Calculated properties

Task: estimate the PBEsol result for lithium titanium silicide (LiTiSi) (space group P4/nmm).
Answer: logarithmic average phonon frequency ω_log 24.8 meV and λ × mean-squared phonon energy 275 meV²

Q: What does the Bethe-Salpeter equation (on r2SCAN's bands) give for K2GeO2 (space group P212121)?
A: The lowest singlet exciton binding energy from the Bethe–Salpeter equation is 0.699 eV, the energy of the first bright exciton relative to the lowest singlet exciton is 0.000 meV, the first bright exciton's total oscillator strength is 1.25 per nm³, the first bright exciton's oscillator strength in its most strongly absorbed polarisation is 3.8 per nm³ and the singlet–triplet energy gap ΔEST is 502.1 meV.

Task: estimate the r2SCAN, for the best-conducting or the mean polarisation result for V-phase Sc₂AlSi₂.
Answer: Epl of the lowest plasmon mode (best-conducting or average polarization) 16.47 eV

Q: What does PBEsol give for BaCuGe (space group P63/mmc)?
A: The electron-phonon resistivity at room temperature along the direction of highest conductivity is 26.19 μΩ cm, the ρ_max/ρ_min over crystal directions is 4.35, the phonon contribution to the electrical resistivity at 77 K (Ziman formula) is 6.97 μΩ cm, the phonon-limited temperature coefficient of resistivity α (300 K) is 0.35 % per K, the electron momentum relaxation time at room temperature (Drude model) is 7.1 fs and the plasma frequency (PBEsol) is 4.41 eV.

Experiment gives PbZrS3 (Pnma) a volume of 23.63 Å³/atom (diffraction).
Task: estimate the r2SCAN result for lead zirconium sulfide (PbZrS₃) (space group Pnma).
Answer: V/N 23 Å³ per atom

Task: estimate the r2SCAN with independent particles and HSE06's gap result for In2(BF4)F (space group Pnnm).
Answer: independent-particle electronic dielectric constant 3.31, Vd 13.0, polarization anisotropy of the absorption onset 0.10 eV and abs. coeff. (589 nm) 0.00 per μm

Task: estimate the r2SCAN result for rubidium silver copper iodide (Rb₂AgCuI₄) (space group I-42m).
Answer: V/N 36 Å³ per atom

Task: estimate the r2SCAN result for Ba2Si2TeO8 (space group P4bm).
Answer: ρ 4.63 g/cc, formation energy ΔEcp relative to the most competing phases 45 meV/atom and cohesive energy 5.67 eV/atom

Experiment gives Ta2C (P-3m1) a formation enthalpy of -208.4 kJ/mol (298.15 K).
Task: estimate the r2SCAN+rVV10 result for α-tantalum hemicarbide (space group P-3m1).
Answer: formation energy per atom -0.7 eV/atom

Task: estimate the r2SCAN result for nickel platinum tin telluride (Ni₅PtSnTe₂) (space group I4mm) (remark: the magnetic order is undecided).
Answer: max. atomic moment 0.18 Bohr magnetons, magnetisation μ0M 0.00 T, magnitude of the spin polarization at the Fermi level 0.0 % and lowest energy among non-FM spin configurations, referenced to FM 0.0 meV per magnetic atom

Task: estimate the r2SCAN result for lithium magnesium germanide (Li₃Mg₄Ge₄) (space group P-43m).
Answer: minimum plasma energy over polarizations 3.90 eV, total solar absorptance of a smooth, flat surface 35 %, −ε′/ε″ (300 nm) 0.32, reflectance at 300 nm 50 %, luminous transmittance in daylight (10 nm film) 76 % and polarization contrast in reflectance at 300 nm 0 points

Task: estimate the r2SCAN result for silver cadmium fluoride (AgCdF₃) (space group R3c).
Answer: Fröhlich αe 3.64, electron Fröhlich polaron binding energy E_pol 123.1 meV, average LO phonon energy 32 meV, electronic dielectric constant used for the polaron calculation 2.82 and total (electronic + ionic) dielectric constant used for polaron modeling 10.7